Within SevenNet-l3i5 (machine-learned potential), γ-titanium aluminide (P4/mmm) is found to have a formation energy of -0.45 eV per atom. Experiment gives it a formation enthalpy of -72.7 kJ/mol, or -0.377 eV per atom.
Al4Sb3As (P-43m) was studied in PET-MAD-S 1.6 (machine-learned potential), where its bulk modulus K equals 54 GPa.
Within optB88-vdW, NbTa₂TiO₈ (Cmmm) is found to have a density of states within about 0.4 eV of the Fermi energy of 0.550 states/eV per atom.
copper(II) oxide (CuO) (P4₂/mmc) was studied in LDA, where its minimum optical phonon frequency ω_min at the Γ point (imaginary modes negative) equals 179.1 cm-1.
Within vdW-DF2, CrMo₅Zr₂N₈ (P2/m) (at 3 GPa) is found to have a density of states within about 0.4 eV of the Fermi energy of 0.534 states/eV per atom.
Within GW (G0W0@PBE), Ge3Si (Pmn21) is found to have a calculated bandgap of 0.61 eV.
ScSi₂NbO₈ (I-4m2) was studied in PBE, where its V/N equals 10.6 A^3/atom.
In₃P₂As (P3m1) (+0.75% biaxial strain in the (0001) plane) was studied in GFN1-xTB (tight binding), where its minimum optical phonon frequency ω_min at the Γ point (imaginary modes negative) equals 29.95 cm-1.